{"formula": "Mg3GaSn4", "sg": "Pmmm", "xc": "DFT-PBEsol", "density of states within about 0.2 eV of the Fermi level [states/eV per atom]": 0.437}
{"formula": "CCr2Ga MAX phase", "xc": "optB88-vdW", "density of states within about 0.2 eV of the Fermi level [states/eV per atom]": 0.835}
{"formula": "L10 FePt", "sg": "P4/mmm", "case": "+1.5% shear strain between [110] and [001]", "xc": "DFT-PBEsol", "density of states within about 0.2 eV of the Fermi level [states/eV per atom]": 0.636, "mean Fermi velocity [10⁵ m/s]": 5.076, "spin polarisation near the Fermi level [%]": -36.31, "largest spin moment on one atom [μB]": 2.819, "energy relative to the unstrained cell [meV/atom]": 1.135, "shear stress [GPa]": 1.930, "measured": "FePt (P4/mmm): ordered moment 2.8 μB (for Fe, by neutron diffraction, on a bulk sample)"}
{"formula": "Au5In", "sg": "P-62m, No. 189", "xc": "OFR2", "density of states within about 0.2 eV of the Fermi level [states/eV per atom]": 0.298}
{"formula": "Cu2AsCl", "sg": "P3m1", "case": "at 4.5 GPa", "xc": "r2SCAN+D3(BJ)", "density of states within about 0.2 eV of the Fermi level [states/eV per atom]": 0.347, "mean Fermi velocity [10⁵ m/s]": 5.315}
{"formula": "Al3PdY3Zn2", "sg": "P-62m, No. 189", "xc": "DFT-r2SCAN", "density of states within about 0.2 eV of the Fermi level [states/eV per atom]": 0.602}
{"formula": "Cl3CsHg", "sg": "Pm-3m, No. 221", "case": "constrained to the CsPbCl3 lattice", "xc": "DFT-r2SCAN", "density of states within about 0.2 eV of the Fermi level [states/eV per atom]": 0.155, "shear modulus (Hill average) [GPa]": 6.39, "Young's modulus (Hill average) [GPa]": 16.01, "elastic constant C11 [GPa]": 16.41, "elastic constant C12 [GPa]": 7.97, "Poisson's ratio (Hill average)": 0.253}
{"formula": "AlSr6Zn", "sg": "Cmmm, No. 65", "xc": "BEEF-vdW", "density of states within about 0.2 eV of the Fermi level [states/eV per atom]": 0.877}
{"formula": "BaNbO3", "sg": "Pm-3m, No. 221", "case": "pressure: 12 GPa", "xc": "DFT-r2SCAN", "density of states within about 0.2 eV of the Fermi level [states/eV per atom]": 0.232, "shear modulus (Hill average) [GPa]": 116.8, "Young's modulus (Hill average) [GPa]": 300.9, "elastic constant C11 [GPa]": 448.2, "elastic constant C12 [GPa]": 131.4, "elastic constant C44 [GPa]": 95.05}
{"formula": "CrSn2Te6", "sg": "C2/m, No. 12", "xc": "vdW-DF", "density of states within about 0.2 eV of the Fermi level [states/eV per atom]": 0.596, "spin polarisation near the Fermi level [%]": 3.73, "largest spin moment on one atom [μB]": 2.966}
{"formula": "HfO6SrTi2", "sg": "P4/mmm, No. 123", "xc": "DFT-PBEsol", "density of states within about 0.2 eV of the Fermi level [states/eV per atom]": 0.457}
{"formula": "C4Hf4Nb", "sg": "I4/m, No. 87", "case": "-1% (001) biaxial strain", "xc": "DFT-PBEsol", "density of states within about 0.2 eV of the Fermi level [states/eV per atom]": 0.444, "energy relative to the unstrained cell [meV/atom]": 4.231, "mean in-plane stress, positive in tension [GPa]": -4.989}
{"formula": "Ti2V6Zr", "sg": "C2/m, No. 12", "case": "pressure: 5 GPa", "xc": "BLYP", "density of states within about 0.2 eV of the Fermi level [states/eV per atom]": 1.553}
{"formula": "Zr3Co2Cu3", "sg": "P-62m", "case": "-1.5% uniaxial strain along [0001]", "xc": "DFT-PBEsol", "density of states within about 0.2 eV of the Fermi level [states/eV per atom]": 0.906, "energy relative to the unstrained cell [meV/atom]": 0.509, "uniaxial stress, positive in tension [GPa]": -1.001}
{"formula": "NiGe", "sg": "C2/m", "xc": "optB86b-vdW", "density of states within about 0.2 eV of the Fermi level [states/eV per atom]": 0.404}
{"formula": "Co2Ge2U", "sg": "I4/mmm, No. 139", "case": "+2.4% (001) biaxial strain", "xc": "DFT-HSE06", "density of states within about 0.2 eV of the Fermi level [states/eV per atom]": 0.340, "spin polarisation near the Fermi level [%]": 42.02, "largest spin moment on one atom [μB]": 2.539}
{"formula": "Ge2LaOs2", "sg": "I4/mmm, No. 139", "case": "constrained to the PuOs2Ge2 lattice", "xc": "DFT-HSE06", "density of states within about 0.2 eV of the Fermi level [states/eV per atom]": 0.359}
{"formula": "AgMnSi", "sg": "P4/nmm, No. 129", "xc": "OFR2", "density of states within about 0.2 eV of the Fermi level [states/eV per atom]": 0.338, "spin polarisation near the Fermi level [%]": -49.61, "largest spin moment on one atom [μB]": 2.337}
{"formula": "S2Se4Ti2V", "sg": "P3m1, No. 156", "xc": "DFT-r2SCAN", "density of states within about 0.2 eV of the Fermi level [states/eV per atom]": 0.126, "spin polarisation near the Fermi level [%]": 49.64, "largest spin moment on one atom [μB]": 1.188}
{"formula": "AgHfSi2", "sg": "P4/nmm, No. 129", "xc": "rev-vdW-DF2", "density of states within about 0.2 eV of the Fermi level [states/eV per atom]": 0.404}
{"formula": "Mg3Ti4", "sg": "I4/mmm, No. 139", "xc": "DFT-r2SCAN", "density of states within about 0.2 eV of the Fermi level [states/eV per atom]": 0.529}
{"formula": "Pt3VZn2", "sg": "P4/mmm, No. 123", "case": "+0.8% (001) biaxial strain", "xc": "OFR2", "density of states within about 0.2 eV of the Fermi level [states/eV per atom]": 0.541}
{"formula": "NbRu8", "sg": "I4/mmm", "xc": "DFT-r2SCAN", "density of states within about 0.2 eV of the Fermi level [states/eV per atom]": 1.045}
{"formula": "N3NbTaTi", "sg": "P3m1, No. 156", "xc": "AM05", "density of states within about 0.2 eV of the Fermi level [states/eV per atom]": 0.441}
{"formula": "AsPdYb", "sg": "P-62m, No. 189", "case": "pressure: 4 GPa", "xc": "LDA (VWN)", "density of states within about 0.2 eV of the Fermi level [states/eV per atom]": 2.139}
{"formula": "GaHgMgTi", "sg": "Pmmm, No. 47", "xc": "vdW-DF-C09", "density of states within about 0.2 eV of the Fermi level [states/eV per atom]": 0.455, "mean Fermi velocity [10⁵ m/s]": 4.362, "shear modulus (Hill average) [GPa]": 54.43, "Young's modulus (Hill average) [GPa]": 137.8, "Poisson's ratio (Hill average)": 0.265, "longitudinal speed of sound in a polycrystal [km/s]": 4.559}
{"formula": "hexagonal FeGe", "sg": "P6/mmm, No. 191", "case": "+1.6% uniaxial strain parallel to [11-20]", "xc": "DFT-r2SCAN", "density of states within about 0.2 eV of the Fermi level [states/eV per atom]": 0.521, "spin polarisation near the Fermi level [%]": 1.05, "largest spin moment on one atom [μB]": 2.400, "measured": "unstrained FeGe (P6/mmm): ordered moment 1.6 μB (single crystal, for Fe, 4.2 K, single-crystal neutron diffraction)"}
{"formula": "As2CuSb", "sg": "I-42d, No. 122", "case": "+3% (001) biaxial strain", "xc": "DFT-PBEsol", "density of states within about 0.2 eV of the Fermi level [states/eV per atom]": 0.188, "energy relative to the unstrained cell [meV/atom]": 10.44, "mean in-plane stress, positive in tension [GPa]": 2.292}
{"formula": "NbS", "sg": "P-6m2, No. 187", "case": "-1% (10-10) biaxial strain", "xc": "DFT-PBEsol", "density of states within about 0.2 eV of the Fermi level [states/eV per atom]": 0.580, "mean Fermi velocity [10⁵ m/s]": 5.928, "energy relative to the unstrained cell [meV/atom]": 3.797, "mean in-plane stress, positive in tension [GPa]": -3.929}
{"formula": "Al2Ca6O", "sg": "Fm-3m, No. 225", "case": "constrained to the Ca6In2O lattice", "xc": "HISS", "density of states within about 0.2 eV of the Fermi level [states/eV per atom]": 0.861}
{"formula": "As4CaCo4Sr", "sg": "I422, No. 97", "xc": "DFT-PBEsol", "density of states within about 0.2 eV of the Fermi level [states/eV per atom]": 0.447}
{"formula": "Pd4RhZn5", "sg": "P4/mmm, No. 123", "xc": "MN15-L", "density of states within about 0.2 eV of the Fermi level [states/eV per atom]": 0.253}